compound, symmetry, system, functional, remark, result, experiment
La2O2Te, I4/mmm, -, r2SCAN+rVV10, -, ρ_calc 6.57 g/cm³; ΔE vs. competing phases -220 meV/atom; energy of cohesion 6.67 eV atom⁻¹, -
cubic NiLa (211), Pm-3m, non-spin-polarized, DFT-r2SCAN, -, electron work function 2.74 eV, -
orthorhombic LaPb2O3I, Pmma, -, HSE06+D3, -, magnetization M 0.00 μB/atom, -
trigonal LiKRbP, P-3m1, -, r2SCAN+rVV10, -, magnetization M 0.00 μB/atom, -
HfRh, Pm-3m, -, r2SCAN+rVV10, -, cell volume per atom 17.0 Å^3/atom, volume 16.80 Å³/atom (diffraction)
Li2PbZn3Cl12, P-31m, (0001) surface, "HSE06, with the vacuum from r2SCAN+rVV10", -, IP (HSE06) 8.89 eV; HSE06 electron affinity 6.14 eV, -
monoclinic AlInMgO4, P2/m, -, r2SCAN+rVV10, -, ΔE vs. competing phases 27 meV/atom, -
"4H-SiC crystal grown in hydrogen (10^−1 bar, 1500 °C, anion share 0.1) with Al incorporated at 10^17.8 cm⁻³ and then heat-treated at 1200 °C", -, -, VASP (PBEsol with hybrid band edges), "hydrogen from H2 or its compound with the anion, whichever gives it the lower chemical potential; in holes, at the solubility limit", log10 of the doping limit per cubic centimeter 16.32, -